Calculated properties

Calculations on Ti3CoPd2Ge3 in Amm2 with PET-OMat-S (machine-learned potential) yield a V/N of 15 Å^3/atom.

Calculations on orthorhombic HfPtGe in #62 (+1.5% biaxial strain parallel to (010)) with MACE-MPA-0 (machine-learned potential) yield a V/N of 17 Å^3/atom.

Calculations on trigonal cadmium hexafluorozirconate (CdZrF6) in #163 (-0.5% biaxial strain parallel to (0001)) with PET-MAD-S 1.6 (machine-learned potential) yield a V/N of 16 Å^3/atom.

With r2SCAN meta-GGA, we obtain for hexagonal HfCuIn in #189 (+1% biaxial strain parallel to (0001)) a V/N of 18 Å^3/atom.

With GGA-PBEsol, we obtain for monoclinic Co6Mn5Fe in #12 (remark: doubtful) a V/N of 10 Å^3/atom.

With MACE-MPA-0 (machine-learned potential), we obtain for cubic TiAg3 in #225 a V/N of 18 Å^3/atom.

With r2SCAN+rVV10, we obtain for tetragonal carbon disulfide (CS2) in #136 (+1.5% biaxial strain parallel to (001)) a V/N of 26 Å^3/atom.

With HSE06 hybrid DFT, we obtain for monoclinic SrPdIn3Ga in #8 (-1.5% uniaxial strain parallel to [010]) a V/N of 23 Å^3/atom.

When unstrained Nb3Si (Pm-3m) is measured, the volume is 18.79 Å³/atom (diffraction). With r2SCAN meta-GGA, we obtain for A15 Nb3Si in Pm-3n (+0.8% uniaxial strain along [001]) a V/N of 17 Å^3/atom.

With MACE-MPA-0 (machine-learned potential), we obtain for trigonal BaRhBiO6 in #163 a V/N of 17 Å^3/atom.

With r2SCAN meta-GGA, we obtain for trigonal Mg3Au2Hg2Sb4 in #164 a V/N of 25 Å^3/atom.

With HSE06 hybrid DFT, we obtain for Pt2PbSn in Fdd2 a V/N of 21 Å^3/atom.

Calculations on HfZr2S5Te in P1 (+2% biaxial strain in the (001) plane) with HSE06+D3 yield a V/N of 26 Å^3/atom.

Calculations on tetragonal OsSn2 in #140 (-1.5% uniaxial strain parallel to [100]) with PET-MAD-S 1.6 (machine-learned potential) yield a V/N of 19 Å^3/atom.

As measured, BaSnO3 (Pm-3m) at ambient pressure has a volume of 13.87 Å³/atom (diffraction). Calculations on BaSnO3 in Pm-3m (at 12 GPa) with r2SCAN meta-GGA yield a V/N of 13 Å^3/atom.

Calculations on LaSrZn2Sn2 in P-3m1 with GGA-PBEsol yield a V/N of 26 Å^3/atom.